Calculated properties

| compound | symmetry | system | method | remark | result | observed |
|---|---|---|---|---|---|---|
| ZrCoBi | F-43m | - | r2SCAN meta-GGA | - | bulk modulus B 131 GPa | - |
| LaCo₃Ga₂ | P6/mmm | - | r2SCAN meta-GGA | - | V/N 16 A^3/atom | - |
| AgZn₂InS₄ | I-4 | temperature: 300 | derived from AMSET without the carriers' screening of phonons (r²SCAN's bands fitted to HSE06's, with spin-orbit coupling), and from the phonons' Boltzmann equation (r²SCAN) | - | maximum n-type thermoelectric figure of merit at 600 K (κ_L scaled from 300 K) 0.133 | - |
| Sc₂UO₆ | P-31m | - | r2SCAN meta-GGA | - | shear modulus G 85 GPa; modulus of elasticity 222 GPa | - |
| Bi₃Te₂ | R-3m | - | r²SCAN+rVV10 | - | theoretical density 8.57 g/cc; formation energy ΔE_cp relative to the most competing phases 70 meV atom⁻¹; atomisation energy per atom 2.65 eV atom⁻¹; density of states at the Fermi level 0.65 per eV per atom | Bi3Te2 (wehrlite): density 8.41 g/cm³ |
| ordered AlSb₀.₅As₀.₅ | I-42d | (102) face | r²SCAN+rVV10 | - | γ_surf 0.8 J m-2 | - |
| La₂Cu₂Tl | Cmmm | - | r²SCAN, with independent particles | - | thin-film extinction coefficient (k) at λ = 248 nm 2.13; Re(ñ) of the film at 248 nm 1.35 | - |
| NdGeH | Cmcm | - | Meep, on r²SCAN | - | extinction ratio of the wire grid at 193 nm 18.4 dB; WGP transmittance at 193 nm 29 % | - |
| PbSc₂Te₄ | C2/m | - | r²SCAN's bands fitted to HSE06's (with spin-orbit coupling) | - | band gap used in the calculation (HSE06 with spin-orbit coupling) 0.50 eV | - |
| Si(SO₄)₂ | C2/c | - | r2SCAN meta-GGA | - | high-frequency dielectric constant ε_∞ (r2SCAN) 2.35 | - |
| SrGaP | Cmcm | - | r2SCAN meta-GGA | - | magnetic moment per atom 0.0 μB/atom | - |
| Ca₂AlTiO₅ | Ima2 | double counting: following, kelvin: 600 | r²SCAN+DMFT at 600 K, paramagnetic | - | largest long-lived local moment of the paramagnet along a single axis from dynamical mean-field theory 0.93 Bohr magnetons | - |
| Au₄Cd₁₀As | R3m | - | r2SCAN meta-GGA | - | V/N 21 A^3/atom | - |
| AgGaTeS | Cc | - | r²SCAN+rVV10 | - | shear modulus G 18 GPa; modulus of elasticity 49 GPa | - |
| BaV₃O₈ | P2₁/m | - | r²SCAN+U | without scattering by spins | κ_L along a at room temperature (BTE, r2SCAN+U) 1.29 W/m·K; b-axis κ_L at room temperature from the phonon BTE with r2SCAN+U 2.01 W/m·K; κ_L along c at room temperature (r2SCAN+U, phonon BTE) 0.90 W/m·K; maximum directional κ_L at room temperature from the r2SCAN+U phonon Boltzmann transport equation 2.01 W/m·K; directionally averaged isotopically pure lattice thermal conductivity κ_lat at room temperature from the Boltzmann transport equation with r²SCAN+U 1.39 W/m·K | - |
| Fe₄Ge | I4/m | (100) face | r2SCAN meta-GGA | - | γ_surf 1.9 J m-2 | - |
| Sr2CuGa7 | P4mm | (113) surface | r2SCAN meta-GGA | - | γ_surf 0.9 J m-2 | - |
| BiTiNbO₆ | Pna2₁ | - | HSE06 hybrid DFT | without LO-TO splitting | top zone-centre optical mode 890 cm⁻¹ | - |
| CuMg2GaTe4 | I-42m | - | phonons at Γ and the response to a field (r²SCAN) | - | static dielectric constant ε_s (AMSET input) 9.6; effective polar-optical-phonon (POP) energy 30 meV | - |
| ordered YMg₀.₇₅Zn₀.₂₅ | Im-3m | - | r2SCAN meta-GGA | - | formation energy from the elements -0.2 eV atom⁻¹ | - |
| chalcopyrite MgGeAs₂ | - | - | Boltzmann equation in r²SCAN+rVV10 | - | coherence fraction κ_C/(κ_P + κ_C) at room temperature from r2SCAN BTE calculations 1.03 %; κ_L,max/κ_L,min at room temperature (r2SCAN, BTE) 1.12; lowest principal lattice thermal conductivity at room temperature from the phonon Boltzmann equation with r2SCAN force constants 14.24 W/m·K; mean relative spectral width of the phonon modes at room temperature from Boltzmann transport theory at the r²SCAN level 0.64 %; average lattice thermal conductivity at room temperature (r2SCAN+rVV10) 14.8 W/m·K | - |
| Pd₄Ag₃ | Immm | (017) face | r2SCAN meta-GGA | - | γ_surf 1.2 J m-2 | - |
| Pr4O4(PO4)Cl | Pmn21 | - | derived from HSE06, and from the Bethe-Salpeter equation (on r²SCAN's bands, from G0W0's gap), with any spin-orbit correction | - | first bright exciton energy with spin-orbit correction 6.23 eV | - |
| CaGe₂O₅ | P-1 | - | r2SCAN meta-GGA | - | aa component of the lattice thermal conductivity tensor at room temperature (BTE with r2SCAN force constants) 7.05 W/m·K; κ_L along b at room temperature (r2SCAN, phonon BTE) 7.28 W/m·K; κ_L along c at room temperature (r2SCAN-BTE) 7.49 W/m·K; mean free path above which phonons carry half of the heat at room temperature (Boltzmann transport, r²SCAN) 29.6 nm; mean κ_lat at room temperature with no phonon–isotope scattering (r2SCAN phonon BTE) 7.64 W/m·K; four-phonon scattering fraction for heat-carrying modes at room temperature from the Boltzmann transport equation with r2SCAN 5.8 % | - |
| HgSn3SbP | P21/m | - | r²SCAN+rVV10 | - | formation energy from the elements 0.1 eV atom⁻¹ | - |
| Ag₂HgSiS₄ | Pna2₁ | - | r2SCAN meta-GGA | - | bulk modulus B 58 GPa | - |
| La₄Al₂O₉ | P2₁/c | (11-1) face | r2SCAN meta-GGA | - | γ_surf 1.1 J m-2 | - |
| HgBe₂Te₃ | Cc | - | AMSET without the carriers' screening of phonons (r²SCAN's bands fitted to HSE06's, with spin-orbit coupling) | - | relative contribution of polar optical phonons to hole scattering in the pure crystal at 900 K 95 %; AMSET peak σS² along the most favorable axis divided by σS² along the least favorable axis at equal p-type doping and 900 K 1.3; peak thermoelectric power factor (PF) for holes along the most favorable axis calculated with AMSET at 900 K 16.1 μW/(cm K²); p-type conductivity at p = 10¹⁹ cm⁻³ and 900 K (AMSET) 28 S/cm; μ_h (p = 10¹⁹ cm⁻³, 900 K, AMSET) 17 cm²/(V s) | - |
| Ca3ZnAl | Cmcm | - | vdW-DF-cx | - | magnetic moment per atom 0.0 μB/atom | - |
| Ac₄P₃S | Cmmm | - | r²SCAN+rVV10 | - | theoretical density 7.07 g/cc; formation energy ΔE_cp relative to the most competing phases 1 meV atom⁻¹; atomisation energy per atom 5.58 eV atom⁻¹; density of states at the Fermi level 0.23 per eV per atom | - |
| ordered Mg₀.₂₅Zn₀.₇₅Te | I-42m | - | HSEsol | - | calculated band gap 2.4 eV | Mg0.25Zn0.75Te (alloy, F-43m): band gap 2.4 eV (UV-vis-NIR transmittance) |
| Mn2Ti3O8 | C2/m | - | r²SCAN+U | - | magnetic moment per atom 0.0 μB/atom | - |